{"compound": "InGa3P3As", "space_group": "R3m", "system": "-1% biaxial strain in the (0001) plane", "method": "evGW@r2SCAN", "computed smallest direct gap [eV]": 1.418}
{"compound": "GaAl7N8", "space_group": "Cmmm", "method": "PBEsol+D3(BJ)", "computed smallest direct gap [eV]": 3.782}
{"compound": "c-BN", "system": "under +4.5% shear between [110] and [001]", "method": "PBEsol", "remark": "without LO-TO splitting", "highest zone-center phonon [cm-1]": 1107, "experiment": "unstrained BN (F-43m): highest zone-centre phonon = 1054 cm⁻¹"}
{"compound": "K4CdP2", "space_group": "R-3m, No. 166", "method": "PET-OMat-S (machine-learned potential)", "mean lattice thermal conductivity at 300 K [W/(m K)]": 0.999, "lattice thermal conductivity across the c axis at 300 K [W/(m K)]": 1.002, "lattice thermal conductivity along the c axis at 300 K [W/(m K)]": 0.993, "mean lattice thermal conductivity at 300 K with a single isotope of each element [W/(m K)]": 1.002}